Calculated properties

We ran Boltzmann equation in PET-MAD, on a structure that the potential relaxed and DFT didn't on NaLuO2 in R-3m (temperature: 300) and found that its MLIP-BTE fraction of phonon thermal conductivity arising from intermode tunneling at room temperature is 1.78 %, its relative contribution of four-phonon processes to the scattering of heat-carrying modes at room temperature, from the Boltzmann transport equation with a machine-learned potential is 10.1 %, its MLIP-BTE mean free path Λ50 at 50% thermal conductivity accumulation at room temperature is 30.5 nm, its a-axis lattice thermal conductivity at room temperature (BTE, machine-learned potential) is 11.75 W/(m K), its lattice thermal conductivity κb at room temperature from BTE calculations with an ML potential is 11.75 W/(m K) and its κL,c(300 K) from MLIP + phonon BTE is 4.19 W/(m K). As measured, Al2SiO5 (sillimanite, Pnma) has a thermal conductivity of 9.1 W/(m K) (dense, approximate) and a thermal conductivity of 9.09 W/(m K) (polycrystal, 298 K). We ran Boltzmann equation in PET-MAD, on a structure that the potential relaxed and DFT didn't on Al2SiO5 in R32 (temperature: 300) and found that its MLIP-BTE fraction of phonon thermal conductivity arising from intermode tunneling at room temperature is 2.21 %, its relative contribution of four-phonon processes to the scattering of heat-carrying modes at room temperature, from the Boltzmann transport equation with a machine-learned potential is 2.1 %, its MLIP-BTE mean free path Λ50 at 50% thermal conductivity accumulation at room temperature is 61.5 nm, its a-axis lattice thermal conductivity at room temperature (BTE, machine-learned potential) is 21.32 W/(m K), its lattice thermal conductivity κb at room temperature from BTE calculations with an ML potential is 21.32 W/(m K) and its κL,c(300 K) from MLIP + phonon BTE is 20.59 W/(m K). We ran Boltzmann equation in PET-MAD, on a structure that the potential relaxed and DFT didn't on ordered Sn0.5Ge0.5O2 in Cmmm (temperature: 300) and found that its MLIP-BTE fraction of phonon thermal conductivity arising from intermode tunneling at room temperature is 0.82 %, its relative contribution of four-phonon processes to the scattering of heat-carrying modes at room temperature, from the Boltzmann transport equation with a machine-learned potential is 3.9 %, its MLIP-BTE mean free path Λ50 at 50% thermal conductivity accumulation at room temperature is 63.8 nm, its a-axis lattice thermal conductivity at room temperature (BTE, machine-learned potential) is 24.80 W/(m K), its lattice thermal conductivity κb at room temperature from BTE calculations with an ML potential is 33.46 W/(m K) and its κL,c(300 K) from MLIP + phonon BTE is 38.08 W/(m K). When ordered Hg0.5Cd0.5Te in P2_13 (temperature: 300) is calculated with Boltzmann equation in PET-MAD, on a structure that the potential relaxed and DFT didn't, the MLIP-BTE fraction of phonon thermal conductivity arising from intermode tunneling at room temperature is 8.93 %, the relative contribution of four-phonon processes to the scattering of heat-carrying modes at room temperature, from the Boltzmann transport equation with a machine-learned potential is 16.6 %, the MLIP-BTE mean free path Λ50 at 50% thermal conductivity accumulation at room temperature is 62.7 nm, the a-axis lattice thermal conductivity at room temperature (BTE, machine-learned potential) is 0.89 W/(m K), the lattice thermal conductivity κb at room temperature from BTE calculations with an ML potential is 0.89 W/(m K) and the κL,c(300 K) from MLIP + phonon BTE is 0.89 W/(m K). When LiSrN in Pnma (temperature: 300) is calculated with Boltzmann equation in PET-MAD, on a structure that the potential relaxed and DFT didn't, the MLIP-BTE fraction of phonon thermal conductivity arising from intermode tunneling at room temperature is 10.00 %, the relative contribution of four-phonon processes to the scattering of heat-carrying modes at room temperature, from the Boltzmann transport equation with a machine-learned potential is 4.0 %, the MLIP-BTE mean free path Λ50 at 50% thermal conductivity accumulation at room temperature is 40.3 nm, the a-axis lattice thermal conductivity at room temperature (BTE, machine-learned potential) is 3.83 W/(m K), the lattice thermal conductivity κb at room temperature from BTE calculations with an ML potential is 4.66 W/(m K) and the κL,c(300 K) from MLIP + phonon BTE is 4.81 W/(m K). When ordered Mg0.5Hg0.25Cd0.25S in Pmm2 (temperature: 300) is calculated with Boltzmann equation in PET-MAD, on a structure that the potential relaxed and DFT didn't, the MLIP-BTE fraction of phonon thermal conductivity arising from intermode tunneling at room temperature is 3.53 %, the relative contribution of four-phonon processes to the scattering of heat-carrying modes at room temperature, from the Boltzmann transport equation with a machine-learned potential is 19.2 %, the MLIP-BTE mean free path Λ50 at 50% thermal conductivity accumulation at room temperature is 14.6 nm, the a-axis lattice thermal conductivity at room temperature (BTE, machine-learned potential) is 4.52 W/(m K), the lattice thermal conductivity κb at room temperature from BTE calculations with an ML potential is 3.80 W/(m K) and the κL,c(300 K) from MLIP + phonon BTE is 1.62 W/(m K). We ran Boltzmann equation in PET-OMat, on a structure that the potential relaxed and DFT didn't on Pb3BiNiNb3O13 in Pc (temperature: 300) and found that its MLIP-BTE fraction of phonon thermal conductivity arising from intermode tunneling at room temperature is 58.16 %, its relative contribution of four-phonon processes to the scattering of heat-carrying modes at room temperature, from the Boltzmann transport equation with a machine-learned potential is 12.4 %, its MLIP-BTE mean free path Λ50 at 50% thermal conductivity accumulation at room temperature is 4.2 nm, its a-axis lattice thermal conductivity at room temperature (BTE, machine-learned potential) is 0.96 W/(m K), its lattice thermal conductivity κb at room temperature from BTE calculations with an ML potential is 1.10 W/(m K) and its κL,c(300 K) from MLIP + phonon BTE is 0.90 W/(m K). When ordered MgTe0.5Se0.5 in I-42d (temperature: 300) is calculated with Boltzmann equation in PET-MAD, on a structure that the potential relaxed and DFT didn't, the MLIP-BTE fraction of phonon thermal conductivity arising from intermode tunneling at room temperature is 1.26 %, the relative contribution of four-phonon processes to the scattering of heat-carrying modes at room temperature, from the Boltzmann transport equation with a machine-learned potential is 14.1 %, the MLIP-BTE mean free path Λ50 at 50% thermal conductivity accumulation at room temperature is 122.3 nm, the a-axis lattice thermal conductivity at room temperature (BTE, machine-learned potential) is 11.86 W/(m K), the lattice thermal conductivity κb at room temperature from BTE calculations with an ML potential is 11.86 W/(m K) and the κL,c(300 K) from MLIP + phonon BTE is 10.88 W/(m K). When MgTiTeO6 in P312 (temperature: 300) is calculated with Boltzmann equation in PET-MAD, on a structure that the potential relaxed and DFT didn't, the MLIP-BTE fraction of phonon thermal conductivity arising from intermode tunneling at room temperature is 4.03 %, the relative contribution of four-phonon processes to the scattering of heat-carrying modes at room temperature, from the Boltzmann transport equation with a machine-learned potential is 4.7 %, the MLIP-BTE mean free path Λ50 at 50% thermal conductivity accumulation at room temperature is 29.2 nm, the a-axis lattice thermal conductivity at room temperature (BTE, machine-learned potential) is 8.07 W/(m K), the lattice thermal conductivity κb at room temperature from BTE calculations with an ML potential is 8.07 W/(m K) and the κL,c(300 K) from MLIP + phonon BTE is 4.80 W/(m K). In the lab, Cu2ZnGeTe4 (I-4) shows a thermal conductivity of 3.8 W/(m K) (295 K, less the electrons' part, lattice part). When Cu2ZnGeTe4 in Pc (temperature: 300) is calculated with Boltzmann equation in PET-MAD, on a structure that the potential relaxed and DFT didn't, the MLIP-BTE fraction of phonon thermal conductivity arising from intermode tunneling at room temperature is 1.25 %, the relative contribution of four-phonon processes to the scattering of heat-carrying modes at room temperature, from the Boltzmann transport equation with a machine-learned potential is 16.5 %, the MLIP-BTE mean free path Λ50 at 50% thermal conductivity accumulation at room temperature is 143.9 nm, the a-axis lattice thermal conductivity at room temperature (BTE, machine-learned potential) is 7.55 W/(m K), the lattice thermal conductivity κb at room temperature from BTE calculations with an ML potential is 7.44 W/(m K) and the κL,c(300 K) from MLIP + phonon BTE is 8.25 W/(m K). When AgCuAuTaTe4 in P3m1 (temperature: 300) is calculated with Boltzmann equation in PET-MAD, on a structure that the potential relaxed and DFT didn't, the MLIP-BTE fraction of phonon thermal conductivity arising from intermode tunneling at room temperature is 6.79 %, the relative contribution of four-phonon processes to the scattering of heat-carrying modes at room temperature, from the Boltzmann transport equation with a machine-learned potential is 21.4 %, the MLIP-BTE mean free path Λ50 at 50% thermal conductivity accumulation at room temperature is 86.7 nm, the a-axis lattice thermal conductivity at room temperature (BTE, machine-learned potential) is 1.10 W/(m K), the lattice thermal conductivity κb at room temperature from BTE calculations with an ML potential is 1.10 W/(m K) and the κL,c(300 K) from MLIP + phonon BTE is 1.14 W/(m K). When CsBa4Sn2Sb3O16 in P4/mmm (temperature: 300) is calculated with Boltzmann equation in PET-MAD, on a structure that the potential relaxed and DFT didn't, the MLIP-BTE fraction of phonon thermal conductivity arising from intermode tunneling at room temperature is 14.27 %, the relative contribution of four-phonon processes to the scattering of heat-carrying modes at room temperature, from the Boltzmann transport equation with a machine-learned potential is 9.1 %, the MLIP-BTE mean free path Λ50 at 50% thermal conductivity accumulation at room temperature is 5.8 nm, the a-axis lattice thermal conductivity at room temperature (BTE, machine-learned potential) is 4.33 W/(m K), the lattice thermal conductivity κb at room temperature from BTE calculations with an ML potential is 4.33 W/(m K) and the κL,c(300 K) from MLIP + phonon BTE is 0.55 W/(m K). When KNaHF in R3m (temperature: 300) is calculated with Boltzmann equation in PET-MAD, on a structure that the potential relaxed and DFT didn't, the MLIP-BTE fraction of phonon thermal conductivity arising from intermode tunneling at room temperature is 9.98 %, the relative contribution of four-phonon processes to the scattering of heat-carrying modes at room temperature, from the Boltzmann transport equation with a machine-learned potential is 20.5 %, the MLIP-BTE mean free path Λ50 at 50% thermal conductivity accumulation at room temperature is 5.6 nm, the a-axis lattice thermal conductivity at room temperature (BTE, machine-learned potential) is 1.91 W/(m K), the lattice thermal conductivity κb at room temperature from BTE calculations with an ML potential is 1.91 W/(m K) and the κL,c(300 K) from MLIP + phonon BTE is 2.08 W/(m K). We ran Boltzmann equation in PET-MAD, on a structure that the potential relaxed and DFT didn't on Cs3KPd2C4 in Cm (temperature: 300) and found that its MLIP-BTE fraction of phonon thermal conductivity arising from intermode tunneling at room temperature is 12.09 %, its relative contribution of four-phonon processes to the scattering of heat-carrying modes at room temperature, from the Boltzmann transport equation with a machine-learned potential is 16.7 %, its MLIP-BTE mean free path Λ50 at 50% thermal conductivity accumulation at room temperature is 6.3 nm, its a-axis lattice thermal conductivity at room temperature (BTE, machine-learned potential) is 0.52 W/(m K), its lattice thermal conductivity κb at room temperature from BTE calculations with an ML potential is 0.52 W/(m K) and its κL,c(300 K) from MLIP + phonon BTE is 4.92 W/(m K). We ran Boltzmann equation in PET-MAD, on a structure that the potential relaxed and DFT didn't on ZnBeTe2 in P-4m2 (temperature: 300) and found that its MLIP-BTE fraction of phonon thermal conductivity arising from intermode tunneling at room temperature is 0.20 %, its relative contribution of four-phonon processes to the scattering of heat-carrying modes at room temperature, from the Boltzmann transport equation with a machine-learned potential is 11.8 %, its MLIP-BTE mean free path Λ50 at 50% thermal conductivity accumulation at room temperature is 168.3 nm, its a-axis lattice thermal conductivity at room temperature (BTE, machine-learned potential) is 23.66 W/(m K), its lattice thermal conductivity κb at room temperature from BTE calculations with an ML potential is 23.66 W/(m K) and its κL,c(300 K) from MLIP + phonon BTE is 20.92 W/(m K). When LiCuGaAlO4 in P3m1 (temperature: 300) is calculated with Boltzmann equation in PET-MAD, on a structure that the potential relaxed and DFT didn't, the MLIP-BTE fraction of phonon thermal conductivity arising from intermode tunneling at room temperature is 3.55 %, the relative contribution of four-phonon processes to the scattering of heat-carrying modes at room temperature, from the Boltzmann transport equation with a machine-learned potential is 7.8 %, the MLIP-BTE mean free path Λ50 at 50% thermal conductivity accumulation at room temperature is 19.6 nm, the a-axis lattice thermal conductivity at room temperature (BTE, machine-learned potential) is 13.33 W/(m K), the lattice thermal conductivity κb at room temperature from BTE calculations with an ML potential is 13.33 W/(m K) and the κL,c(300 K) from MLIP + phonon BTE is 4.69 W/(m K). When ordered Mg0.5Zn0.5O in R3m (temperature: 300, grain: 20) is calculated with Boltzmann equation in PET-MAD, on a structure that the potential relaxed and DFT didn't, the MLIP-BTE fraction of phonon thermal conductivity arising from intermode tunneling at room temperature is 0.83 %, the relative contribution of four-phonon processes to the scattering of heat-carrying modes at room temperature, from the Boltzmann transport equation with a machine-learned potential is 5.6 %, the MLIP-BTE mean free path Λ50 at 50% thermal conductivity accumulation at room temperature is 54.7 nm, the a-axis lattice thermal conductivity at room temperature (BTE, machine-learned potential) is 49.79 W/(m K), the lattice thermal conductivity κb at room temperature from BTE calculations with an ML potential is 49.79 W/(m K) and the κL,c(300 K) from MLIP + phonon BTE is 28.71 W/(m K). When LiNi3O6 in C2/m (temperature: 300) is calculated with Boltzmann equation in PET-OMat, on a structure that the potential relaxed and DFT didn't, the MLIP-BTE fraction of phonon thermal conductivity arising from intermode tunneling at room temperature is 5.89 %, the relative contribution of four-phonon processes to the scattering of heat-carrying modes at room temperature, from the Boltzmann transport equation with a machine-learned potential is 20.0 %, the MLIP-BTE mean free path Λ50 at 50% thermal conductivity accumulation at room temperature is 9.9 nm, the a-axis lattice thermal conductivity at room temperature (BTE, machine-learned potential) is 11.03 W/(m K), the lattice thermal conductivity κb at room temperature from BTE calculations with an ML potential is 10.66 W/(m K) and the κL,c(300 K) from MLIP + phonon BTE is 2.14 W/(m K). We ran Boltzmann equation in PET-MAD, on a structure that the potential relaxed and DFT didn't on MgSnN2 (magnesium tin nitride) in P-4m2 (temperature: 300) and found that its MLIP-BTE fraction of phonon thermal conductivity arising from intermode tunneling at room temperature is 0.08 %, its relative contribution of four-phonon processes to the scattering of heat-carrying modes at room temperature, from the Boltzmann transport equation with a machine-learned potential is 2.9 %, its MLIP-BTE mean free path Λ50 at 50% thermal conductivity accumulation at room temperature is 182.4 nm, its a-axis lattice thermal conductivity at room temperature (BTE, machine-learned potential) is 91.88 W/(m K), its lattice thermal conductivity κb at room temperature from BTE calculations with an ML potential is 91.88 W/(m K) and its κL,c(300 K) from MLIP + phonon BTE is 55.53 W/(m K). When Cs2Cd2Te3 in C2/c (temperature: 300) is calculated with Boltzmann equation in PET-MAD, on a structure that the potential relaxed and DFT didn't, the MLIP-BTE fraction of phonon thermal conductivity arising from intermode tunneling at room temperature is 34.00 %, the relative contribution of four-phonon processes to the scattering of heat-carrying modes at room temperature, from the Boltzmann transport equation with a machine-learned potential is 13.0 %, the MLIP-BTE mean free path Λ50 at 50% thermal conductivity accumulation at room temperature is 11.0 nm, the a-axis lattice thermal conductivity at room temperature (BTE, machine-learned potential) is 0.31 W/(m K), the lattice thermal conductivity κb at room temperature from BTE calculations with an ML potential is 0.44 W/(m K) and the κL,c(300 K) from MLIP + phonon BTE is 0.34 W/(m K). We ran Boltzmann equation in PET-MAD, on a structure that the potential relaxed and DFT didn't on PbSiTeO6 in P312 (temperature: 300) and found that its MLIP-BTE fraction of phonon thermal conductivity arising from intermode tunneling at room temperature is 3.23 %, its relative contribution of four-phonon processes to the scattering of heat-carrying modes at room temperature, from the Boltzmann transport equation with a machine-learned potential is 7.3 %, its MLIP-BTE mean free path Λ50 at 50% thermal conductivity accumulation at room temperature is 13.6 nm, its a-axis lattice thermal conductivity at room temperature (BTE, machine-learned potential) is 6.64 W/(m K), its lattice thermal conductivity κb at room temperature from BTE calculations with an ML potential is 6.64 W/(m K) and its κL,c(300 K) from MLIP + phonon BTE is 2.67 W/(m K). We ran Boltzmann equation in PET-OMAD, on a structure that the potential relaxed and DFT didn't on ScSbTe3 in R3m (temperature: 300) and found that its MLIP-BTE fraction of phonon thermal conductivity arising from intermode tunneling at room temperature is 2.44 %, its relative contribution of four-phonon processes to the scattering of heat-carrying modes at room temperature, from the Boltzmann transport equation with a machine-learned potential is 8.6 %, its MLIP-BTE mean free path Λ50 at 50% thermal conductivity accumulation at room temperature is 22.1 nm, its a-axis lattice thermal conductivity at room temperature (BTE, machine-learned potential) is 2.91 W/(m K), its lattice thermal conductivity κb at room temperature from BTE calculations with an ML potential is 2.91 W/(m K) and its κL,c(300 K) from MLIP + phonon BTE is 1.16 W/(m K). When AgMg4V3O12 in I-42d (temperature: 300) is calculated with Boltzmann equation in PET-MAD, on a structure that the potential relaxed and DFT didn't, the MLIP-BTE fraction of phonon thermal conductivity arising from intermode tunneling at room temperature is 25.90 %, the relative contribution of four-phonon processes to the scattering of heat-carrying modes at room temperature, from the Boltzmann transport equation with a machine-learned potential is 3.9 %, the MLIP-BTE mean free path Λ50 at 50% thermal conductivity accumulation at room temperature is 32.4 nm, the a-axis lattice thermal conductivity at room temperature (BTE, machine-learned potential) is 3.35 W/(m K), the lattice thermal conductivity κb at room temperature from BTE calculations with an ML potential is 3.35 W/(m K) and the κL,c(300 K) from MLIP + phonon BTE is 2.35 W/(m K). When ScAl(BO3)2 in R-3 (temperature: 300) is calculated with Boltzmann equation in PET-MAD, on a structure that the potential relaxed and DFT didn't, the MLIP-BTE fraction of phonon thermal conductivity arising from intermode tunneling at room temperature is 2.14 %, the relative contribution of four-phonon processes to the scattering of heat-carrying modes at room temperature, from the Boltzmann transport equation with a machine-learned potential is 3.3 %, the MLIP-BTE mean free path Λ50 at 50% thermal conductivity accumulation at room temperature is 36.1 nm, the a-axis lattice thermal conductivity at room temperature (BTE, machine-learned potential) is 19.72 W/(m K), the lattice thermal conductivity κb at room temperature from BTE calculations with an ML potential is 19.72 W/(m K) and the κL,c(300 K) from MLIP + phonon BTE is 18.84 W/(m K).